First-principles data

PBE run on TaNb in Cmmm finished: density of states within about 0.2 eV of the Fermi level = 1.436 states/eV per atom, mean Fermi velocity = 5.247 10⁵ m/s
PET-MAD-S 1.6 (machine-learned potential) run on Li2GeWO6 in P4/m (remark: without LO-TO splitting) finished: highest zone-center phonon = 887 cm⁻¹
LDA run on VTiN2 in P-3m1 (remark: doubtful: it includes the strain energy of another functional's geometry) finished: formation energy = -1.67 eV per atom
PBE+D3(BJ) run on Cu3Al5 in Pmm2, -2.25% uniaxial strain along [001] finished: density of states within about 0.2 eV of the Fermi level = 0.336 states/eV per atom
r2SCAN run on ordered Al0.75In0.25 in Pm-3m, ε_biax = +1.5% in the (111) plane finished: density of states within about 0.2 eV of the Fermi level = 0.398 states/eV per atom, mean in-plane stress, positive in tension = 1.324 GPa
r2SCAN run on IrSb3 in Im-3 finished: density = 9.127 g/cm³, mean distance to the nearest neighbour = 2.636 Å, lattice constant a = 9.327 Å, mean distance from the Sb site to its 4 nearest neighbours = 2.781 Å; vs measured: density = 9.35 g/cm³ (skutterudite), a = 9.253 Å
PBE0 run on GeZr3O8 in Pmmm finished: calculated smallest direct gap = 3.259 eV
PBEsol run on FeCoPdRh in Pmmm (remark: doubtful) finished: density of states within about 0.2 eV of the Fermi level = 1.020 states/eV per atom